- vacancy-ordered double perovskite K2PtBr6 (Fm-3m): revPBE (remark: doubtful) hole mass (harmonic mean over directions) 1.559 m_e
- NbMoS3Se, sheet, -1% biaxial strain in its plane: DFT (PBEsol) (remark: doubtful) work function 5.93 eV
- K2NiF4-type Sr₂SnO₄ (I4/mmm, tetragonal), +2.4% biaxial strain in the (100) plane: rigid-ion Morse (force field) volume 15.6 Å³/atom
- ordered Na₀.₅Li₀.₅S (P6₃/mmc, hexagonal): DFT (PBEsol) lattice constant a 4.132 Å, lattice constant c 10.32 Å, density 2.047 g/cm³, mean distance to the nearest neighbour 2.424 Å, shortest distance from Li to its first shell of neighbours 2.613 Å, longest distance from Li to its first shell of neighbours 2.613 Å
- titanium rhenium selenide TiReSe₄ (P-6m2, hexagonal): r²SCAN+rVV10 (remark: doubtful: the cells may be in different spin or electronic states, so their differences needn't come from the stated change) density of states within about 0.2 eV of the Fermi level 0.470 states/eV per atom
- ordered Sn₀.₂₅Ge₀.₇₅Se (Pm, monoclinic): DFT (PBEsol) energy relative to the Cm order -0.189 meV/atom
- scandium gallium aluminum oxide ScGa₂AlO₆ (R3, rhombohedral): MACE-MPA-0 (machine-learned potential) lowest optical phonon at the zone centre (negative if imaginary) 161.2 cm⁻¹
- calcium chromium oxide CaCrO₄ (I4₁/amd, tetragonal), +1.5% biaxial strain in the (001) plane: DFT (PBE) (remark: without LO-TO splitting) top optical phonon 908 cm-1
- Pt₃NiGeSi₃ (Pm, monoclinic): DFT-LDA density of states within about 0.2 eV of the Fermi level 0.280 states/eV per atom
- intermetallic CoNiCuAl₃ (Amm2, orthorhombic), +1.5% shear strain between [100] and [001]: optB88-vdW density of states within about 0.2 eV of the Fermi level 0.421 states/eV per atom
- intermetallic Mn₉PtNi₂ (P4/mmm, tetragonal): DFT (PBEsol) (remark: not the ground state) net moment 0.20 μB/atom
- Sc2InGaS6 (R3): r2SCAN meta-GGA volume 20.9 Å³/atom
- cesium tin lead chloride Cs₂SnPbCl₆ (P4/mmm, tetragonal): DFT-LDA bulk modulus 30 GPa
- Ga₅AlNAs₅ (Pm, monoclinic): DFT (PBE) mean distance from the N site to its 4 nearest neighbours 2.120 Å
- potassium sodium sulfide K₅NaS₃ (P-62m, hexagonal): DFT (PBEsol) calculated band gap 1.40 eV
- lead zinc selenide PbZnSe₂ (R-3m, rhombohedral): revPBE+D3(BJ) (remark: doubtful) density of states within about 0.2 eV of the Fermi level 0.047 states/eV per atom
- BiSbTe₃ (Immm, orthorhombic): DFT-LDA (remark: doubtful: it includes the strain energy of another functional's geometry) energy of formation 0.00 eV/atom
- CdHgSSe (P3m1, trigonal), +0.8% uniaxial strain along [0001]: DFT (PBEsol) volume 26.9 Å³/atom
- RbAlF4 (Pmmn): DFT (PBE) volume 14.6 Å³/atom; vs experimental value: volume 13.51 Å³/atom (diffraction)
- PrVO2S (P4/mmm): DFT (PBE) energy of formation -2.17 eV/atom
- silver lithium oxide AgLiO (P4/mmm, tetragonal), at 2.5 GPa: PET-OMAD-S (machine-learned potential) lowest optical phonon at the zone centre (negative if imaginary) 88.53 cm⁻¹
- nickel silicide NiSi (P6₃/mmc, hexagonal): DFT (PBE) volume 15.5 Å³/atom; vs experimental value: NiSi (Pnma): volume 12.15 Å³/atom (diffraction)
- CdGe2SiTe5 (P3m1), -2.4% biaxial strain in the (0001) plane: rev-vdW-DF2 lattice constant a 4.035 Å, lattice constant c 17.14 Å, density 6.348 g/cm³, mean distance to the nearest neighbour 2.865 Å, shortest distance from Si to its first shell of neighbours 2.750 Å, longest distance from Si to its first shell of neighbours 2.989 Å
- Sb₁₆Te₃ (R-3m, rhombohedral): PBE+D3(BJ) volume 30.2 Å³/atom